First-principles data

formula	symmetry	case	method	remark	result	lab value
MgCd2SSe2	Imm2	antimony-on-selenium substitution, 1 in 10	HSE06	-	calculated widest gap near the Fermi level 0.860 eV; calculated gap between filled and empty levels 0.860 eV; net spin moment of the cell 1 μB; largest spin moment on one atom 0.318 μB	-
Ba2BiTaO6	R-3	Al substituting for Ta, 1 in 4	HSE03	-	calculated widest gap near the Fermi level 1.641 eV; calculated gap between filled and empty levels 0.825 eV	Ba2BiTaO6 (R-3): band gap 3.2 eV (film, 40 nm, optical absorption)
Ga3Al3P5As	P2	zinc-on-aluminum substitution (next to 1 As and 3 P), 1 in 6	r2SCAN	-	calculated widest gap near the Fermi level 1.575 eV; calculated gap between filled and empty levels 0.000 eV	-
MgZn2O3	P-3m1	-	HSE06	-	calculated widest gap near the Fermi level 3.431 eV; calculated gap between filled and empty levels 3.431 eV	MgZn2O3 (alloy, P63mc): band gap 3.99 eV (film, optical transmission)
Sr3HfGe2O9	P-3m1	silicon-on-germanium substitution, 1 in 6	DD-r²SCANH	-	calculated widest gap near the Fermi level 5.640 eV; calculated gap between filled and empty levels 5.640 eV	-
Pb7S4Se3	P1	-	HISS+SOC	-	calculated widest gap near the Fermi level 0.390 eV; calculated gap between filled and empty levels 0.390 eV	-
SbFeO2F2	C2/c	hafnium-on-antimony substitution, 1 in 6	vdW-DF2	doubtful	calculated widest gap near the Fermi level 0.332 eV	-
CuAlTe2	-	neutral aluminum-site vacancy in a sheet, 36-atom cell	r2SCAN	-	calculated widest gap near the Fermi level 1.208 eV; calculated gap between filled and empty levels 0.000 eV	-
β′-MoO3	P2_1/c	manganese-on-molybdenum substitution (4-fold site), 1 in 8	DD-r²SCANH	doubtful	calculated widest gap near the Fermi level 2.287 eV	undoped MoO3 (orthorhombic alpha-MoO3, Pnma): band gap 3.2 eV
BaSb2B2O7	R32	arsenic-on-antimony substitution, 1 in 8	SG4	-	calculated widest gap near the Fermi level 2.446 eV; calculated gap between filled and empty levels 2.446 eV	-
K2Mg3SiP4	C2	silver-on-magnesium substitution (site 1 of 3), 1 in 9	HSE06	-	calculated widest gap near the Fermi level 1.706 eV; calculated gap between filled and empty levels 0.000 eV	-
LiTaF6	R-3	zinc-on-lithium substitution, 1 in 4	PBEsol	-	calculated widest gap near the Fermi level 5.689 eV; calculated gap between filled and empty levels 0.000 eV	-